Calculated properties

compound  space group  system  functional  remark  result  experimental value
Pt1 Ti2  I4/mmm  -  PET-OMat-S (machine-learned potential)  -  C44 82.22 GPa; VRH Poisson's ratio 0.326; speed of sound (longitudinal, polycrystalline) 4.801 km s⁻¹; S-wave velocity of the polycrystalline material 2.440 km s⁻¹; Θ_D (elastic) 322.8 K  -
Cd1 S3 Si1  R-3  -  optPBE-vdW  -  bulk modulus K 70 GPa  -
TiIrCu4  F-43m  -  HSE12  -  mean atomic volume 12.6 Å³/atom  -
GeH3Cl (germyl chloride)  Cmc21  at 6 GPa  PET-OMat-S+D3(BJ) (machine-learned potential)  -  lowest Γ-point phonon frequency excluding acoustic modes (imaginary reported as negative) 75.64 cm^-1  -
As4 Ge3  Fd-3m  -  r2SCAN meta-GGA  -  E_form 0.26 eV/atom  -
Si1 Sn1  P3m1  +2.4% biaxial strain in the (10-10) plane  HSE06 hybrid DFT  -  computed band gap E_g 0.00 eV  -
B2 Ba1 Cd1 O6 Sr1  Cm  -  r2SCAN meta-GGA  -  Γ-point frequency of the computational cell's topmost phonon branch 1250 cm^-1; mixing enthalpy with respect to C2/m Ba2CdB2O6 and C2/m Sr2CdB2O6 9.280 meV per atom  -
MgZnO2  Cmmm  -0.75% biaxial strain in the (001) plane  WC  -  computed minimum vertical band gap 1.991 eV  MgZnO2 (alloy, P63mc): band gap = 4.5 eV (film)
3R-niobium diselenide  -  +1% biaxial strain in the (0001) plane  optB88-vdW  -  density of electronic states g(E) within roughly 0.2 eV on either side of the Fermi level 1.041 states/eV per atom; average v_F 2.109 10⁵ m/s; energy relative to the unstrained structure 2.757 meV per atom; mean biaxial stress (tension positive) 1.687 GPa  -
Ag1 Pd2 Sn2  P-3m1  -  PET-OMat-S (machine-learned potential)  without LO-TO splitting  top zone-centre optical mode 176 cm^-1  -
Al1 Ga2 N3  Imm2  -  GW (G0W0@r²SCAN)  -  computed minimum vertical band gap 4.051 eV  Al1 Ga2 N3 (alloy, P63mc): band gap = 4.09 eV (film, photoluminescence peak)
As4 In5 P1  I-4  -  HSE06 hybrid DFT  -  computed band gap E_g 0.55 eV  -
Ag2 Br6 Ru1  Fm-3m  -  LAK  not the ground state  computed band gap E_g 0.00 eV  -
Ni2 V3  I4/mmm  -  HSE06 hybrid DFT  -  mean atomic volume 11.8 Å³/atom  -
B4 Ta2 W1  Immm  -  HISS  -  mean atomic volume 9.9 Å³/atom  -
Co8 Lu3 Yb1  P-4m2  -  HSE06 hybrid DFT  doubtful: it includes the strain energy of another functional's geometry  E_form -0.04 eV/atom  -